Pd₃Mg₂Sb in P3̄m1, #164, -2.4% biaxial strain in the (0001) plane | HSEsol | volume per atom 15.6 Å^3/atom
Al₂PBi in I4̄2d, #122, -3% uniaxial strain along [001] | DFT-r2SCAN | volume per atom 25.3 Å^3/atom
ordered Hf₀.₅Zr₀.₅SeTe in P3̄m1, #164, +0.5% biaxial strain in the (0001) plane | optB88-vdW | volume per atom 28.8 Å^3/atom
Fr2BaCl4 in I4/mmm | DFT-PBEsol | volume per atom 43.4 Å^3/atom
BeHg3SeTe3 in R3m | DFT-HSE06 | volume per atom 30.5 Å^3/atom
ordered Ba₀.₅Sr₀.₅RhCoAs₂ in C222, #21 | DFT-HSE06 | volume per atom 19.4 Å^3/atom
RhCaSi in P4/nmm, #129 | MACE-MPA-0 (machine-learned potential) | volume per atom 19.9 Å^3/atom
Al₄Ti in R3̄m, #166 | EAM (force field) | volume per atom 17.0 Å^3/atom
Ga₃RuCaLi in R3m, #160, -1.5% biaxial strain in the (0001) plane | DFT-HSE06 | volume per atom 17.3 Å^3/atom
W2B in I4/mcm, +0.75% biaxial strain in the (110) plane | OFR2 | volume per atom 12.3 Å^3/atom; vs experiment: unstrained W2B (I4/mcm): volume 12.26 Å³/atom (diffraction)
SrSi2-type barium disilicide, +1.5% uniaxial strain along [001] | DFT-PBEsol | volume per atom 24.8 Å^3/atom; vs experiment: unstrained BaSi2 (P-3m1): volume 25.20 Å³/atom (diffraction)
NaRb₅O₂Te in P4/mmm, #123 | HISS | volume per atom 35.2 Å^3/atom
Ag₅Sc in F4̄3m, #216 | DFT-r2SCAN | volume per atom 18.6 Å^3/atom
InAgTeSe in I2₁2₁2₁, #24 | DFT-r2SCAN | volume per atom 31.0 Å^3/atom
PtZrHfS₆ in P3m1, #156, +2.25% biaxial strain in the (0001) plane | r2SCAN+D3(BJ) | volume per atom 21.8 Å^3/atom
Ba2SrZn in Cmm2 | DFT-PBEsol (remark: doubtful: it relaxed to a cell whose proportions differ from the given one's by over 8%) | volume per atom 42.4 Å^3/atom
ordered Ge₀.₆Si₀.₄ in Imm2, #44 | SCAN | volume per atom 21.6 Å^3/atom
CuIn₂ in C2/c, #15 | DFT-r2SCAN | volume per atom 20.3 Å^3/atom
SnBa₃O in Imma, #74 | DFT-HSE06 | volume per atom 32.6 Å^3/atom; vs experiment: SnBa3O (Pm-3m): volume 32.34 Å³/atom (diffraction)
PtScLiSi in F4̄3m, #216, -1% biaxial strain in the (001) plane | DFT-PBEsol | volume per atom 14.3 Å^3/atom
ordered Cs₁.₅Rb₀.₅S in P4̄m2, #115, at 0.5 GPa | PBE0 | volume per atom 42.6 Å^3/atom
LaHgHfBi3 in P21/m | DFT-HSE06 | volume per atom 29.1 Å^3/atom
SrSiO3 in P212121 | DFT-r2SCAN | volume per atom 14.2 Å^3/atom; vs experiment: SrSiO3 (C2/c): volume 14.92 Å³/atom (293 K, diffraction)
Nb₂Mg₃O₈ in C2/m, #12, -3% uniaxial strain along [001] | HISS | volume per atom 11.5 Å^3/atom
InZnTi₄O₂ in P6̄m2, #187, +2.4% biaxial strain in the (10-10) plane | rev-vdW-DF2 | volume per atom 14.0 Å^3/atom
Ga₄As₂BiP in I4̄, #82, -0.8% biaxial strain in the (110) plane | PET-OMat-S (machine-learned potential) | volume per atom 24.9 Å^3/atom
chalcopyrite zinc tin nitride | DFT (LDA) | volume per atom 13.2 Å^3/atom
Bi₅Ti₂Se₁₂ in C2/m, #12 | MACE-MPA-0 (machine-learned potential) | volume per atom 28.4 Å^3/atom
Al₄CdP₄Te in R3m, #160 | BEEF-vdW | volume per atom 23.3 Å^3/atom
B20 PtAl in P213, +2.4% uniaxial strain along [111] | DFT-r2SCAN | volume per atom 14.6 Å^3/atom
Ag₃Na₃As₂ in R3̄m, #166 | DFT-HSE06 | volume per atom 23.8 Å^3/atom
Ti₃GeN₂ in P6₃/mmc, #194 | DFT-r2SCAN | volume per atom 11.6 Å^3/atom